Ti6Co8Be15 in Fm-3m, #225 | r2SCAN meta-GGA | mean atomic volume: 10.4 Å^3/atom
Ca10As2S7 in P21/c, #14 | r2SCAN meta-GGA | mean atomic volume: 24.6 Å^3/atom
CsHf12In3Bi3 in P-3m1, #164 | r²SCAN+rVV10 | mean atomic volume: 24.8 Å^3/atom
CrB-type ZrNi | r2SCAN meta-GGA | mean atomic volume: 16.5 Å^3/atom; vs experiment: volume 16.65 Å³/atom (diffraction)
Be6SiCl4F12 in I-43m, #217 | r2SCAN meta-GGA | mean atomic volume: 14.5 Å^3/atom
Li6MgTe4 in P42/nmc, #137 | r²SCAN+rVV10 | mean atomic volume: 25.1 Å^3/atom
Ir2SnTe in P-6m2, #187 | r2SCAN meta-GGA | mean atomic volume: 19.7 Å^3/atom
Ba3GaTe4Cl in I4/mcm, #140 | r²SCAN+rVV10 | mean atomic volume: 34.8 Å^3/atom